DFT results

monoclinic Sc<sub>4</sub>AgZn<sub>2</sub>Al (space group No. 12) (R-3m order) was studied in DFT (r2SCAN), where its electronic DOS in a window of about ±0.4 eV centered on the Fermi energy equals 0.692 states/eV per atom.
Within DFT (PBEsol), Fe3GaN (space group Cmcm) (remark: without LO-TO splitting) is found to have a highest-frequency Γ mode without LO–TO splitting of 608 cm-1.
Within DFT (LDA), orthorhombic Rb<sub>2</sub>Pt<sub>3</sub>S<sub>4</sub> (space group No. 69) (-3% biaxial strain in the (001) plane, other dimensions held) is found to have an electron effective mass of 0.75 m₀.
monoclinic Nb<sub>2</sub>Re<sub>2</sub>S<sub>7</sub>Te (space group No. 6) (+0.5% uniaxial strain along [010]) was studied in HISS, where its computed bandgap energy equals 1.16 eV.
Within HISS, tetragonal La<sub>2</sub>Rh<sub>4</sub>CuBi<sub>3</sub> (space group No. 115) is found to have a V/N of 21.5 Å³/atom.
tetragonal RbZn<sub>4</sub>As<sub>3</sub> (space group No. 123) (-0.5% biaxial strain in the (001) plane) was studied in MACE-MPA-0 (machine-learned potential), where its lowest optical phonon frequency at Γ (imaginary shown as negative) equals 42.83 cm-1.
tetragonal InAl<sub>4</sub>As<sub>4</sub>Sb (space group No. 119) (+0.8% biaxial strain in the (001) plane) was studied in GFN1-xTB (tight binding), where its V/N equals 23.2 Å³/atom.
CuPt-ordered In<sub>2</sub>AsSb was studied in hybrid DFT (HSE06) (remark: doubtful: it includes the strain energy of another functional's geometry), where its ΔE (vs. P4/nmm phase) equals -244.9 meV atom⁻¹.
orthorhombic copper germanium selenide (Cu<sub>2</sub>GeSe<sub>3</sub>) (space group No. 43) (at 2 GPa) was studied in DFT (PBEsol), where its V/N equals 20.7 Å³/atom. As measured, Cu2GeSe3 (Cc) at ambient pressure has a volume of 21.48 Å³/atom (293 K, diffraction).
Within DFT (r2SCAN), hexagonal HfNiAl (space group No. 189) is found to have a V/N of 15.4 Å³/atom.
Within PET-OMAD-S (machine-learned potential), tetragonal Ti<sub>4</sub>C<sub>5</sub> (space group No. 87) is found to have a V/N of 10.8 Å³/atom.
Within EAM (force field), tetragonal TaW<sub>8</sub> (space group No. 139) (remark: without LO-TO splitting) is found to have a highest-frequency Γ mode without LO–TO splitting of 206 cm-1.
HgGa2SSe3 (space group P1) was studied in DFT (r2SCAN), where its electron effective mass equals 0.16 m₀.
Within DFT (PBEsol), triclinic LiMnPO<sub>5</sub> (space group No. 2) is found to have a computed smallest direct gap of 0.868 eV.
Within MACE-MPA-0 (machine-learned potential), Pd2PtHg2O8 (space group C2/m) is found to have a V/N of 13.8 Å³/atom.
Within r2SCAN+rVV10, monoclinic W<sub>2</sub>Mo<sub>2</sub>SeTe<sub>7</sub> (space group No. 8) (+2% biaxial strain in the (100) plane) is found to have an average in-plane stress (tensile positive) of 3.068 GPa.